compound & space group & system & expt. & theory & remark & result \\
\hline
GaTe (gallium telluride) & - & two-dimensional (2D) nanosheet, in-plane ε$_{xx}$ = ε$_{yy}$ = -1.2% & - & PBEsol & - & ionization energy 5.3 eV \\
HfTe$_{2}$ (hafnium ditelluride) & No. 164 & - & - & LDA & without LO-TO splitting & top optical phonon 185 cm-1 \\
BiO$_{3}$Ru & No. 161 & - & - & r2SCAN & doubtful: it includes the strain energy of another functional's geometry & energy of formation -1.0 eV/atom \\
AuO2 & R-3m & - & - & optB88-vdW & - & volume 13 Å³/atom \\
BBe$_{2}$F$_{2}$KO$_{3}$ & No. 155 & initial space group R32 & refractive index 1.41 (at 400 nm, along c), size of the birefringence 0.088 (at 400 nm, optically negative) & PBEsol & - & lowest optical phonon at the zone centre (negative if imaginary) 77.43 cm⁻¹; mean electronic relative permittivity 2.221; long-wavelength refractive index (mean over directions) 1.490; birefringence (extraordinary less ordinary index) -0.092 \\
AlMo$_{2}$W & No. 40 & - & - & LAK & - & computed band gap 0.0 eV \\
ZrSe$_{2}$ (zirconium diselenide) & - & two-dimensional (2D) nanosheet & - & PBEsol & - & energy of formation -1.3 eV/atom \\
Al$_{2}$BiLuO$_{6}$ & No. 123 & - & - & PBE & doubtful & hole mass (harmonic mean over directions) 1.436 m_e \\
Cl$_{4}$CuI$_{2}$Sr$_{2}$ & No. 139 & pressurized to 3 GPa & - & r2SCAN+SOC & - & computed band gap 0.0 eV \\
Al$_{4}$CdMgO$_{8}$ & No. 216 & - & - & r2SCAN & - & lowest optical phonon at the zone centre (negative if imaginary) 175.2 cm⁻¹ \\
3C-silicon carbide & No. 216 & biaxially strained by +1.5% in the (001) plane & - & GFN1-xTB (tight binding) & - & lowest optical phonon at the zone centre (negative if imaginary) 666.2 cm⁻¹ \\
CuInBr4 & C2/m & at 1 GPa & - & PBE+D3(BJ) & - & longest distance from In to its first shell of neighbours 2.743 Å; change in volume -4.349 % \\